DFT results

Q: What does r2SCAN give for ZnHfO3 (Pc)?
A: The volume per atom is 11.5 Å^3/atom.

Q: What does r2SCAN give for monoclinic RuNb2O5 (ruthenium niobium oxide) (P21/m)?
A: The volume per atom is 14.0 Å^3/atom.

Task: estimate the r2SCAN+U+rVV10 result for Ni2SnO5 (C2/c).
Answer: volume per atom 10.1 Å^3/atom

Task: estimate the r2SCAN result for hexagonal Ru3Pd intermetallic (P-6m2).
Answer: volume per atom 13.9 Å^3/atom

Q: What does r2SCAN give for FePt (Imma)?
A: The volume per atom is 13.9 Å^3/atom.
Measurements on FePt (P4/mmm) find a volume of 13.80 Å³/atom (diffraction).

Task: estimate the r2SCAN result for orthorhombic ScSn intermetallic (Cmcm) (no spin).
Answer: volume per atom 23.7 Å^3/atom

Task: estimate the r2SCAN+rVV10 result for monoclinic In2SiSe5 (Pc).
Answer: volume per atom 28.0 Å^3/atom

Q: What does r2SCAN give for Li6LaAs3 (Pnma)?
A: The volume per atom is 18.2 Å^3/atom.

Q: What does r2SCAN give for tetragonal HfCuAg2 intermetallic (P4)?
A: The volume per atom is 17.3 Å^3/atom.

Task: estimate the r2SCAN result for BaNi2Fe2N4 (Cmmm).
Answer: volume per atom 15.9 Å^3/atom

Task: estimate the r2SCAN+rVV10 result for monoclinic Te2Se2O3 (P21).
Answer: volume per atom 21.3 Å^3/atom

Q: What does rev-vdW-DF2 give for AcInTeSe (I-4m2)?
A: The volume per atom is 35.5 Å^3/atom.

Task: estimate the r2SCAN result for InTiO (C2).
Answer: volume per atom 15.9 Å^3/atom

Task: estimate the r2SCAN result for rhombohedral Mg2NbN3 (magnesium niobium nitride) (R3c).
Answer: volume per atom 10.7 Å^3/atom

Task: estimate the r2SCAN result for rhombohedral Er2Mn2Fe15 intermetallic (R-3m).
Answer: volume per atom 13.8 Å^3/atom

Task: estimate the r2SCAN+rVV10 result for tetragonal In2AsN (I-42d).
Answer: volume per atom 20.8 Å^3/atom

Q: What does r2SCAN+D4 give for trigonal Ge2Sb4Se3 (P-3m1)?
A: The volume per atom is 28.4 Å^3/atom.

Task: estimate the r2SCAN+rVV10 result for MgSn2As2 (C2) (no spin).
Answer: volume per atom 28.8 Å^3/atom

Q: What does r2SCAN give for monoclinic HfTi2O6 (hafnium titanium oxide) (P21/c)?
A: The volume per atom is 11.4 Å^3/atom.

Task: estimate the r2SCAN result for cubic VRe2Mn intermetallic (Fm-3m).
Answer: volume per atom 13.7 Å^3/atom

Task: estimate the r2SCAN result for monoclinic Sn5Si (tin silicide) (C2/m).
Answer: volume per atom 32.3 Å^3/atom

Task: estimate the r2SCAN result for orthorhombic FeCo3 intermetallic (Immm).
Answer: volume per atom 11.2 Å^3/atom

Task: estimate the r2SCAN result for tetragonal BaFeCo8Si4 (barium iron cobalt silicide) (I4/mcm).
Answer: volume per atom 12.9 Å^3/atom

Task: estimate the r2SCAN result for orthorhombic YMo2N3 (yttrium molybdenum nitride) (Cmmm).
Answer: volume per atom 12.7 Å^3/atom

Task: estimate the r2SCAN+rVV10 result for monoclinic CuMoS2 (copper molybdenum sulfide) (P21/c).
Answer: volume per atom 16.4 Å^3/atom

Q: What does r2SCAN give for rhombohedral CrNiSi2 (chromium nickel silicide) (R3)?
A: The volume per atom is 11.6 Å^3/atom.

Task: estimate the r2SCAN+rVV10 result for hexagonal RhGa3P2 (rhodium gallium phosphide) (P63/mmc).
Answer: volume per atom 16.9 Å^3/atom

Q: What does r2SCAN+rVV10 give for Bi2SbTe5 (C2/m)?
A: The volume per atom is 34.3 Å^3/atom.

Q: What does r2SCAN0 give for cubic Li3AlF6 (lithium aluminum fluoride) (Pm-3n)?
A: The volume per atom is 10.7 Å^3/atom.

Q: What does r2SCAN give for orthorhombic Ti2NiGe2 (titanium nickel germanide) (Pmn21)?
A: The volume per atom is 15.4 Å^3/atom.

Q: What does r2SCAN give for monoclinic Al2C (aluminum carbide) (P21/c)?
A: The volume per atom is 12.8 Å^3/atom.

Task: estimate the r2SCAN result for BaZnO (I4/mmm).
Answer: volume per atom 19.3 Å^3/atom